First-principles data

Q: What does r2SCAN meta-GGA give for substitutional Se on the Ge site in orthorhombic Cu2GeS3 (Imm2) (site fraction 1/5)?
A: The lattice constant a is 3.793 Å, the lattice constant b is 11.05 Å, the lattice constant c is 5.336 Å, the mean distance from the doped site to its 4 nearest neighbours is 2.548 Å and the change in volume per atom is 1.848 %.

Q: What does r2SCAN meta-GGA give for substitutional Lu on the Y site (site 1 of 2) in hexagonal GaO3Y (P63cm) (site fraction 1/6)?
A: The lattice constant a is 6.034 Å, the lattice constant c is 11.62 Å, the mean distance from the doped site to its 7 nearest neighbours is 2.264 Å and the change in volume per atom is -0.677 %.

Q: What does r2SCAN meta-GGA give for orthorhombic S3SeSnV (Ima2)?
A: The lattice constant a is 7.668 Å, the lattice constant b is 10.37 Å, the lattice constant c is 6.728 Å, the density is 4.281 g/cm³, the mean distance to the nearest neighbour is 2.428 Å and the mean distance from V to its 6 nearest neighbours is 2.426 Å.

Q: What does HSE06 hybrid DFT give for substitutional As on the Bi site (site 1 of 2) in orthorhombic Bi2O7Sr2 (Imma) (site fraction 1/8)?
A: The lattice constant a is 7.695 Å, the lattice constant b is 10.66 Å, the lattice constant c is 7.816 Å, the mean distance from the doped site to its 6 nearest neighbours is 1.871 Å and the change in volume per atom is -2.803 %.

Q: What does r2SCAN meta-GGA give for orthorhombic NbPt3 (Pmmn)?
A: The lattice constant a is 4.592 Å, the lattice constant b is 5.573 Å, the lattice constant c is 4.896 Å, the density is 17.97 g/cm³, the mean distance to the nearest neighbour is 2.780 Å and the mean distance from Pt to its 12 nearest neighbours is 2.810 Å.
As measured, it has a = 4.564, b = 5.534 Å (cell quoted from ICSD 645212, on the paper's own axes).

Task: estimate the r2SCAN+D3(BJ) result for Sn2SSe3 (P3m1).
Answer: lattice constant a 3.784 Å and lattice constant c 24.60 Å

Q: What does r2SCAN meta-GGA give for substitutional Li on the Nb site in A15 IrNb3 (site fraction 1/24)?
A: The lattice constant a is 5.135 Å, the mean distance from the doped site to its 14 nearest neighbours is 2.966 Å and the change in volume per atom is -0.902 %.

Q: What does r2SCAN meta-GGA give for substitutional Ga on the Ru site in orthorhombic Al2Ru (Fddd) (site fraction 1/8)?
A: The lattice constant a is 4.685 Å, the lattice constant b is 8.024 Å, the lattice constant c is 8.965 Å, the mean distance from the doped site to its 10 nearest neighbours is 2.696 Å and the change in volume per atom is 2.167 %.